First-principles data

- tetragonal Mg₄MnO₅ [I4/mmm], +2% (001) biaxial strain: MACE-MPA-0 (machine-learned potential) volume 10.3 Å³/atom
- Si-II: PET-MAD-S 1.6 (machine-learned potential) volume 15.2 Å³/atom; vs observed: Si (Fd-3m): volume 20.02 Å³/atom (diffraction)
- orthorhombic Ta₃Ge₄Si₂ [C222], uniaxial [001] strain of +2%: PET-MAD-S 1.6 (machine-learned potential) volume 15.5 Å³/atom
- cubic HAlO₂ [Pa3̄]: DFT-PBEsol volume 6.8 Å³/atom; vs observed: HAlO2 (Pnma): volume 7.37 Å³/atom (diffraction)
- tetragonal LaYGa₂O₆ [P4/mmm], at p = 12 GPa: DFT-PBE volume 11.0 Å³/atom
- rhombohedral Sc₂O₃ [R3̄c]: PET-OMAD-S (machine-learned potential) volume 11.5 Å³/atom; vs observed: Sc2O3 (Ia-3): volume 11.96 Å³/atom (diffraction)
- rhombohedral HfTa₄W₂C₇ [R3m], -1.5% (0001) biaxial strain: DFT-r2SCAN volume 10.9 Å³/atom
- tetragonal Cd₂ZnSe₃ [I4̄m2], +1% (001) biaxial strain: DFT-r2SCAN volume 26.9 Å³/atom
- orthorhombic TiSi [Cmmm]: PET-MAD-S 1.6 (machine-learned potential) volume 14.5 Å³/atom
- InBSeF4 [F-43m]: DFT-PBEsol volume 13.4 Å³/atom
- Mo6LiS8 [R-3]: GFN1-xTB (tight binding) volume 18.1 Å³/atom
- anatase TiO₂, -2% (001) biaxial strain: DFT-PBEsol volume 11.3 Å³/atom; vs observed: unstrained TiO2 (I41/amd): volume 11.36 Å³/atom (diffraction)
- Pb3ZrSn2O9 [P-3m1]: r2SCAN+rVV10 volume 13.7 Å³/atom
- monoclinic HfO₂: DFT (LDA) volume 11.0 Å³/atom; vs observed: volume 11.53 Å³/atom (diffraction)
- rhombohedral SbFeNi₂O₆ [R3]: MACE-MPA-0 (machine-learned potential) volume 10.7 Å³/atom
- trigonal Ga₂AlP₃ [P3m1], +2.4% (0001) biaxial strain: DFT-PBEsol volume 21.0 Å³/atom
- tetragonal TaRhCu₂ [P4/mmm]: DFT-PBEsol volume 13.6 Å³/atom
- cubic TaNb [Pm3̄m]: DFT-PBE volume 18.2 Å³/atom
- orthorhombic Rb₂MnTe₂ [Ibam]: PET-OMat-S (machine-learned potential) volume 41.0 Å³/atom; vs observed: volume 39.08 Å³/atom (diffraction)
- cubic ZrZn₃ [Pm3̄m]: PET-OMat-S (machine-learned potential) volume 16.9 Å³/atom
- rhombohedral Al₂AsSb [R3m]: DFT (LDA) volume 25.7 Å³/atom
- cubic La₂ScGaO₆ [Fm3̄m]: DFT-PBE volume 12.7 Å³/atom
- delafossite CuYO2 [R-3m]: PET-OMAD-S+D3(BJ) (machine-learned potential) volume 14.7 Å³/atom
- Mg3AsH3 [Pm-3m]: PET-OMat-S (machine-learned potential) volume 17.2 Å³/atom
- hexagonal Fe₂H₃P₃O₉ [P6₃/m]: DFT-PBE (remark: not the ground state) volume 13.0 Å³/atom; vs observed: volume 12.07 Å³/atom (293 K, diffraction)
- monoclinic HfTiS₄ [Pc]: DFT-PBEsol volume 17.9 Å³/atom
- tetragonal Ba₂ZrNbO₆ [P4/mmm], uniaxial [001] strain of -4.5%: revPBE volume 14.5 Å³/atom
- rhombohedral LuAgH₂F₂ [R3m]: PBE+D3(BJ) volume 14.1 Å³/atom
- Rb2KVF6 [Fm-3m], -1.2% uniaxial strain along [111]: DFT-PBE volume 17.8 Å³/atom; vs observed: unstrained Rb2KVF6 (Fm-3m): volume 17.36 Å³/atom (diffraction)
- trigonal CdZnSSe [P3m1]: MACE-MPA-0 (machine-learned potential) volume 25.0 Å³/atom
- trigonal CdZnO₂ [P3m1], +1% (0001) biaxial strain: DFT-PBE volume 14.8 Å³/atom
- monoclinic Zn₆Se₃TeS₂ [P2]: PET-OMat-S (machine-learned potential) volume 21.1 Å³/atom